Formula  Symmetry  System  Functional  Remark  Result
Ti2CoRu2Si  P-3m1  -  DFT (r2SCAN)  -  density 8.02 g/cm³; energy above competing phases 98 meV/atom; cohesive energy 5.96 eV/atom; states at Fermi level 0.43 per eV per atom
Ba2N  Fd-3m  -  r2SCAN+rVV10  -  largest atomic moment 0.06 μB; magnetisation 0.00 T; size of the spin polarisation at Fermi level 0.00 %
TlBaF5  R-3  -  a learned potential, on a structure that the potential relaxed and DFT didn't  -  volume by a learned potential, on a structure that it relaxed and DFT didn't 15.41 Å³ per atom; formation energy by a learned potential, on a structure that it relaxed and DFT didn't -2.892 eV per atom; energy above rivals by a learned potential, on a structure that it relaxed and DFT didn't 39 meV per atom
monoclinic Sr2ZnWO6  -  ion: Mn2+  a hybrid's calculation of manganese's light (HSE06 ΔSCF on r2SCAN+U's structure, scaled to measurement)  relaxed in a mixed state, so perhaps too high  energy of Mn²⁺'s emission 1.44 eV
Na4Pd3Ge4  P4/mnc  -  hybrid DFT (HSE06)  -  computed band gap 0.00 eV
GdLu7Mo12O48  P1  -  DFT (r2SCAN)  the magnetic order is undecided  largest atomic moment 6.85 μB; magnetisation 0.06 T; lead of parallel spins over the best other order 0.0 meV per magnetic atom
MnIrP  Pnma  -  DFT (r2SCAN)  -  density 11.21 g/cm³; energy above competing phases 15 meV/atom; cohesive energy 5.19 eV/atom; states at Fermi level 0.41 per eV per atom
GdTiNbO6  P21/c  -  hybrid DFT (HSE06)  -  computed least direct gap 5.08 eV